Simulation summary

cubic Ta₃NbCo₄Ge₄ in P4̄3m, no. 215 by SG4 -> lowest q = 0 optical phonon frequency ν_opt (minus sign if imaginary) 120.3 cm-1
triclinic Cu₂In₂STe₂Se in P1, no. 1 by SCAN (remark: doubtful: it includes the strain energy of another functional's geometry) -> formation energy referenced to the C2 phases of Cu₂In₂SSe₃ and Cu₂In₂STe₃ 3.437 meV/atom
monoclinic Li₂TlAlSe₂S₂ in C2, no. 5 by DFT-HSE06 -> average nearest-neighbor distance at the 4-coordinate Tl site 2.606 Å
orthorhombic SrCaCdAsP in Cmc2₁, no. 36 by DFT-PBEsol (remark: doubtful) -> total (electronic + ionic) dielectric constant 19
tetragonal CoPt₄Ni in P4/mmm, no. 123 by DFT-r2SCAN -> volume 14 Å^3/atom
orthorhombic NiAuIn in Imma, no. 74, +2% uniaxial strain along [010] by OFR2 -> volume 18 Å^3/atom
rock-salt ZrN in Fm-3m, -3% biaxial strain in the (111) plane by DFT (LDA) -> density of states within about 0.2 eV of the Fermi energy 0.303 states/eV per atom, mean Fermi velocity ⟨vF⟩ 10.27 10⁵ m/s, Drude plasma energy ħω_p averaged over directions 8.868 eV, in-plane Drude plasma frequency 8.943 eV, intraband plasma energy for polarisation parallel to the c axis 8.717 eV, directionally averaged resistivity–mean free path product 6.801 10⁻¹⁶ Ω m²; vs measured: ZrN (Fm-3m): plasma energy 8.08 eV (film, Drude-Lorentz fit to a published dielectric function), plasma energy 7.66 eV (film, 295 K, Drude-Lorentz fit to published optical spectra)
trigonal WTiC in P3̄m1, no. 164 by DFT-r2SCAN -> E_f -0.5 eV/atom
trigonal TaHfInC in P3̄m1, no. 164 by MS-PBEl -> volume 16 Å^3/atom
ZrRuCoGa in F-43m by PET-OMat-S (machine-learned potential) -> volume 15 Å^3/atom
orthorhombic TiNb₂Pt in Ama2, no. 40 by DFT-HSE06 -> volume 17 Å^3/atom
trigonal Pd₉MgZn₂ in P3̄m1, no. 164 by r2SCAN+SOC -> E_f -0.4 eV/atom
orthorhombic Cu₂CdSiS₂Te₂ in Fmm2, no. 42 by DFT (LDA) -> volume 22 Å^3/atom
HfTiIr6 in Fm-3m by optB88-vdW -> volume 15 Å^3/atom
tetragonal InAl₄Sb₅ in I4̄m2, no. 119 by DFT (LDA) -> E_f -0.1 eV/atom
monoclinic MgV₂O₆ (magnesium metavanadate) in C2/m, no. 12, -0.8% biaxial strain in the (010) plane by r2SCANh -> calculated VBM–CBM gap 4.0 eV
hexagonal Sc₂GeTe in P6₃/mmc, no. 194 by PET-OMat-S (machine-learned potential) -> volume 23 Å^3/atom
orthorhombic Fe₆InPb₅ in Imm2, no. 44 by SOGGA11 -> volume 20 Å^3/atom
tetragonal YTi₂Mn₃ in P4/mmm, no. 123 by PET-OMat-S (machine-learned potential) -> GH 39.01 GPa, Hill-averaged Young's modulus 100.1 GPa, C11 142.9 GPa, C12 45.38 GPa, C13 51.57 GPa, C33 112.9 GPa
CaAu2Al in R-3m by DFT (LDA) -> calculated VBM–CBM gap 0.0 eV
rhombohedral SrTl₂O₂ in R3̄m, no. 166 by r2SCAN+rVV10 -> calculated VBM–CBM gap 2.0 eV
cubic Cu₂C in Fm3̄m, no. 225 by DFT (LDA) -> lowest q = 0 optical phonon frequency ν_opt (minus sign if imaginary) 225.1 cm-1
cubic CaHfIrAl in F4̄3m, no. 216 by BEEF-vdW -> GH 52.53 GPa, Hill-averaged Young's modulus 137.7 GPa, C11 179.4 GPa, C12 92.04 GPa, C44 59.44 GPa
cubic In₃AlN₄ in P4̄3m, no. 215, +2% biaxial strain in the (001) plane, other dimensions held by DFT-HSE06 -> calculated minimum direct energy gap 1.328 eV